{"compound": "huanzalaite (WMgO4)", "system": "+1.5% axial strain along [100] at fixed cross-section", "method": "DFT-PBEsol", "⟨d_NN⟩ [Å]": 1.887, "shortest W–X distance (X in the first shell) [Å]": 1.807, "longest W bond length in the first coordination shell [Å]": 2.128}
{"compound": "Zn8Au", "space_group": "I4/mmm, tetragonal", "method": "PET-MAD-S 1.6 (machine-learned potential)", "bulk modulus B [GPa]": 85}
{"compound": "La2CuO4", "space_group": "Cmce", "system": "+3% biaxial strain in the (001) plane, other dimensions held", "method": "DFT-r2SCAN", "density of states N(E) averaged over approximately E_F ± 0.4 eV [states/eV per atom]": 0.143, "E_strain [meV per atom]": 22.66, "avg. in-plane stress (+ = tension) [GPa]": 8.573}
{"compound": "Ta2Se5", "space_group": "Pmmn, orthorhombic", "method": "rVV10", "CBM effective mass [mₑ]": 0.61}
{"compound": "Ta", "space_group": "Fd-3m, cubic", "method": "DFT-PBEsol", "V/N [Å³ per atom]": 18.3, "experimental value": "Ta (P-421m): volume 18.44 Å³/atom (295 K, diffraction)"}
{"compound": "Zn2V3", "space_group": "I4/mmm, tetragonal", "method": "N12", "remark": "without LO-TO splitting", "highest optical phonon frequency at Γ [cm-1]": 286}
{"compound": "Rb2TeO2F4", "space_group": "I4/m, tetragonal", "system": "-0.75% uniaxial deformation along [100]", "method": "DFT-PBEsol", "optical reflectivity at a wavelength of 589 nm [%]": 5.599, "refractive index at 589 nm": 1.620, "extinction coefficient k at 589 nm": 0.000, "refractive index at 193 nm": 1.516, "extinction coefficient k at 193 nm": 0.159}
{"compound": "ScTaZn4", "space_group": "P63mc", "method": "DFT-r2SCAN", "c33 [GPa]": 216.5, "c44 [GPa]": 67.93, "Poisson's ratio (Voigt–Reuss–Hill average)": 0.264, "polycrystalline longitudinal elastic wave velocity v_l [km/s]": 4.959, "speed of sound (shear waves, polycrystal) [km/s]": 2.808, "Debye temperature (elastic) [K]": 373.1}
{"compound": "Zn5Hg2S7", "space_group": "I-4m2, tetragonal", "method": "DFT-PBEsol", "Hill shear modulus [GPa]": 27.18, "polycrystalline Young's modulus (Hill) [GPa]": 72.55, "c11 [GPa]": 116.2, "c12 [GPa]": 38.10, "c13 [GPa]": 62.67}
{"compound": "GaAlTa6P", "space_group": "P-6, hexagonal", "method": "MACE-MPA-0 (machine-learned potential)", "formation energy [eV per atom]": -0.40}
{"compound": "β-V2Mn2O7", "system": "(001) plane strained biaxially by -0.8%", "method": "DFT-r2SCAN", "largest local spin magnetic moment μ_spin [μ_B]": 4.139, "E_strain [meV per atom]": 0.597, "avg. in-plane stress (+ = tension) [GPa]": -0.975, "experimental value": "unstrained V2Mn2O7 (alpha, triclinic, P-1): ordered moment 5.19 μB (single crystal, for Mn, 4 K, single-crystal neutron diffraction refinement)"}
{"compound": "Sb4N6O", "space_group": "Pnnm, orthorhombic", "method": "DFT-r2SCAN", "m_h* (harmonic average over directions) [mₑ]": 4.431}
{"compound": "CoOF", "space_group": "P41212", "method": "DFT-PBEsol", "remark": "not the ground state", "density of states N(E) averaged over approximately E_F ± 0.4 eV [states/eV per atom]": 0.732, "near-E_F spin polarization [%]": -31.43, "largest local spin magnetic moment μ_spin [μ_B]": 1.561}
{"compound": "AgLi2AcBi2", "space_group": "P-3m1", "method": "TASK", "m_h* (harmonic average over directions) [mₑ]": 0.269}
{"compound": "CsNiRhCl6", "space_group": "P-31m", "system": "+3% shear strain between [11-20] and [1-100]", "method": "MACE-MPA-0 (machine-learned potential)", "E_strain [meV per atom]": 1.062, "shear component of the stress tensor [GPa]": 0.370}
{"compound": "KTlS", "space_group": "Pnma, orthorhombic", "method": "DFT-HSE06", "CBM effective mass [mₑ]": 0.56}
{"compound": "GeGa2Se4", "system": "two-dimensional (2D) nanosheet", "method": "TASK", "density of states N(E) averaged over approximately E_F ± 0.2 eV [states/eV per atom]": 0.194}
{"compound": "Ti3W5", "space_group": "Im-3m", "method": "DFT-HSE06", "lowest optical phonon frequency at Γ (imaginary shown as negative) [cm-1]": 104.6}
{"compound": "Pb4La5", "space_group": "C2/m, monoclinic", "method": "DFT-PBEsol", "lowest optical phonon frequency at Γ (imaginary shown as negative) [cm-1]": 34.70}
{"compound": "MnCu4In", "space_group": "F-43m", "system": "spins tetrahedral", "method": "DFT-PBEsol", "⟨d_NN⟩ [Å]": 2.559}
{"compound": "Ga2MnSbO8", "space_group": "Cmmm, orthorhombic", "system": "pressurized to 10 GPa", "method": "DFT-PBEsol", "V/N [Å³ per atom]": 9.7}
{"compound": "zinc-blende CdSe", "system": "+1.5% uniaxial deformation along [111]", "method": "DFT-HSE06", "unit cell dimension a [Å]": 6.161, "ρ_calc [g/cm^3]": 5.436, "⟨d_NN⟩ [Å]": 2.666, "shortest Se–X distance (X in the first shell) [Å]": 2.666, "longest Se bond length in the first coordination shell [Å]": 2.675, "average lateral strain [%]": -0.431, "experimental value": "unstrained CdSe (zincblende, F-43m): density 5.67 g/cm³; unstrained CdSe (β (cubic), F-43m): a = 6.05 Å"}
{"compound": "Y3GeS2", "space_group": "C2/c, monoclinic", "method": "DFT-r2SCAN", "average Y-site bond length (6 nearest neighbors) [Å]": 2.832}
{"compound": "B7NP6", "space_group": "I-4m2, tetragonal", "system": "(001) plane strained biaxially by +3%", "method": "DFT-HSE06", "calculated smallest valence-to-conduction band gap at the same k-point [eV]": 1.258}
{"compound": "HfAu2Se3", "space_group": "C2/m, monoclinic", "method": "PET-OMat-S (machine-learned potential)", "bulk modulus B [GPa]": 25}
{"compound": "W", "space_group": "Im-3m", "system": "-2.25% uniaxial strain along [111]", "method": "DFT-PBEsol", "density of states N(E) averaged over approximately E_F ± 0.2 eV [states/eV per atom]": 0.457, "Fermi-surface average of v_F [10⁵ m/s]": 8.142, "uniaxial normal stress (compression negative) [GPa]": -10.34}
{"compound": "Ni6CoZr", "space_group": "P4/mmm, tetragonal", "method": "vdW-DF-C09", "density of states N(E) averaged over approximately E_F ± 0.2 eV [states/eV per atom]": 1.288, "near-E_F spin polarization [%]": -70.24, "largest local spin magnetic moment μ_spin [μ_B]": 1.800}
{"compound": "MoNb7", "space_group": "P4/mmm, tetragonal", "system": "+1.5% (110) biaxial strain, out-of-plane dimension fixed", "method": "DFT-HSE06", "density of states N(E) averaged over approximately E_F ± 0.2 eV [states/eV per atom]": 1.037, "avg. in-plane stress (+ = tension) [GPa]": 5.611}
{"compound": "CuV4", "space_group": "Fmmm, orthorhombic", "system": "pressurized to 12 GPa", "method": "DFT-r2SCAN", "V/N [Å³ per atom]": 12.1}
{"compound": "Hf4Sr4O11", "space_group": "Amm2, orthorhombic", "system": "at the lattice parameters of Sr4Ti4O11", "method": "DFT-PBEsol", "calculated VBM–CBM gap [eV]": 0.71}
{"compound": "RuMnGe", "space_group": "P6_3/mmc, hexagonal", "method": "DFT-HSE06", "total magnetic moment per atom [μB/atom]": 1.21}
{"compound": "Fe5PdNi6", "space_group": "Immm", "method": "LDA (VWN)", "density of states N(E) averaged over approximately E_F ± 0.4 eV [states/eV per atom]": 0.928, "near-E_F spin polarization [%]": -33.27, "largest local spin magnetic moment μ_spin [μ_B]": 2.683}